First-principles data

When InGa2AlO6 (indium gallium aluminum oxide) (space group R3) (-0.5% biaxial strain in the (0001) plane) is calculated with WC, the calculated smallest direct gap is 2.607 eV.

We ran DFT (PBE) on an isolated sheet of WS2 (tungsten sulfide) (+2% biaxial strain in its plane) (remark: doubtful) and found that its energy relative to the unstrained cell is 10.85 meV/atom.

We ran PBE+U on AgMnTaO4 (silver manganese tantalum oxide) (space group P4322) and found that its volume is 13.8 Å³/atom.

When Si5CGe4 (space group Imm2) (+1.5% biaxial strain in the (001) plane) is calculated with DFT (PBEsol), the energy relative to the unstrained cell is 4.247 meV/atom and the mean in-plane stress, positive in tension is 2.369 GPa.

We ran DFT (PBEsol) on intermetallic AgIn4AuSn4 (space group C2) (+2.4% biaxial strain in the (010) plane) and found that its volume is 24.6 Å³/atom.

When GeSc2Se2Te2 (space group I-4m2) (+0.75% uniaxial strain along [100]) is calculated with DFT (r2SCAN), the lattice constant c is 11.57 Å, the density is 5.105 g/cm³, the mean distance to the nearest neighbour is 2.796 Å, the shortest distance from Se to its first shell of neighbours is 2.740 Å, the longest distance from Se to its first shell of neighbours is 2.861 Å and the mean transverse strain is -0.096 %.

We ran DFT (PBE) on WMoN2 (tungsten molybdenum nitride) (space group P3m1) (+1.2% biaxial strain in the (0001) plane) and found that its density of states within about 0.4 eV of the Fermi level is 0.718 states/eV per atom, its energy relative to the unstrained cell is 3.842 meV/atom and its mean in-plane stress, positive in tension is 3.973 GPa.

We ran rev-vdW-DF2 on InGa3Se4 (indium gallium selenide) (space group P3m1) and found that its volume is 26.0 Å³/atom.

When CdZn2S3 (cadmium zinc sulfide) (space group Imm2) (+1% biaxial strain in the (100) plane, other dimensions held) is calculated with HSE06@PBE, the calculated smallest direct gap is 2.451 eV.

When Sr2ZrTiO6 (space group P4/mmm) is calculated with DFT (PBEsol), the formation energy is -3.27 eV/atom.

Measurements on SiC (β, cubic, F-43m) find a formation enthalpy of -65 kJ/mol (298 K). We ran DFT (LDA) on SiC (space group P-6m2) (remark: doubtful: it includes the strain energy of another functional's geometry) and found that its formation energy is 0.99 eV/atom.

When spinel Y2CdS4 (space group Fd-3m) (at 0.5 GPa) is calculated with DFT (r2SCAN), the mean electron effective mass is 0.26 m_e.

When WSi2 (tungsten silicide) (space group Immm) (on the lattice of TiSi2) is calculated with DFT (PBEsol), the density of states within about 0.2 eV of the Fermi level is 0.310 states/eV per atom and the mean Fermi velocity is 5.894 10⁵ m/s.

We ran HSE06@PBE on double perovskite BiYBa2O6 and found that its calculated band gap is 3.96 eV.

Measurements on unstrained Cu2O (Pn-3m) find a band gap of 2.17 eV (0 K, direct). We ran GW (G0W0@LDA) on Cu2O (space group Pn-3m) (+3% uniaxial strain along [111]) and found that its calculated band gap is 1.32 eV.

When YSc2Al3N6 (yttrium scandium aluminum nitride) (space group C2) is calculated with DFT (LDA), the hole mass (harmonic mean over directions) is 0.421 m_e.

When Si3H (space group P-3m1) (+1% biaxial strain in the (0001) plane) is calculated with rev-vdW-DF2 (remark: without LO-TO splitting), the highest zone-center phonon frequency is 2110 cm-1.

We ran DFT (PBE) on SrGa2 (space group P6/mmm) and found that its density of states within about 0.2 eV of the Fermi level is 0.460 states/eV per atom, its mean Fermi velocity is 5.220 10⁵ m/s, its Drude plasma energy (mean over directions) is 3.784 eV, its Drude plasma energy (in the basal plane) is 4.184 eV, its Drude plasma energy (along c) is 2.818 eV and its resistivity times mean free path, ρλ (mean over directions) is 20.59 10⁻¹⁶ Ω m².

When In2GaP3 (indium gallium phosphide) (space group I-4m2) (-2% biaxial strain in the (001) plane) is calculated with DFT (PBEsol), the calculated band gap is 0.81 eV.

When SnGeSi4N8 (space group Pm) is calculated with GFN1-xTB (tight binding), the volume is 11.9 Å³/atom.

When Ga3PAsSb (space group P3m1) is calculated with PBE+D3, the formation energy is -0.28 eV/atom.

When LaCdCr3O7 (lanthanum cadmium chromium oxide) (space group Cmm2) is calculated with DFT (r2SCAN), the net magnetic moment is 0.75 μB/atom.

When In2AlN2As (space group P3m1) is calculated with DFT (PBEsol) (remark: without LO-TO splitting), the highest zone-center phonon frequency is 593 cm-1.

We ran EAM (force field) on intermetallic AgAl (space group P-6m2) (remark: doubtful: it relaxed to a cell whose proportions differ from the given one's by over 8%) and found that its lowest optical phonon at the zone centre (negative if imaginary) is 93.22 cm⁻¹.

When Ga2TeS (space group R-3m) is calculated with LAK, the calculated band gap is 0.00 eV.

We ran PBE+U on EuNi9Ge4 (europium nickel germanide) (space group I4/mcm) and found that its volume is 13.4 Å³/atom.

We ran DFT (PBEsol) on an isolated sheet of SnPt4Se10 (tin platinum selenide) (+3% biaxial strain in its plane) and found that its mean distance to the nearest neighbour is 2.530 Å, its height between the outermost atoms is 2.900 Å, its shortest distance from Se to its first shell of neighbours is 2.507 Å and its longest distance from Se to its first shell of neighbours is 2.747 Å.

As measured, InN (F-43m) has a band gap of 0.61 eV (zincblende, direct). We ran hybrid DFT (HSE06) on zinc-blende InN and found that its calculated band gap is 0.36 eV.

When zinc-blende SiGe is calculated with AM05, the formation energy is 0.02 eV/atom.

Experiment gives unstrained Os2RbO6 (Fd-3m) a volume of 14.34 Å³/atom (2 K, diffraction). When beta-pyrochlore Os2RbO6 (+1.5% uniaxial strain along [001]) is calculated with PET-MAD-S 1.6 (machine-learned potential), the volume is 14.4 Å³/atom.

When ZnCdIn4Se8 (zinc cadmium indium selenide) (space group C2) is calculated with DFT (PBE) (remark: doubtful: it includes the strain energy of another functional's geometry), the formation energy is -0.57 eV/atom.

When Ga2PAs (space group P3m1) (-3% biaxial strain in the (0001) plane) is calculated with DFT (PBEsol), the volume is 20.3 Å³/atom.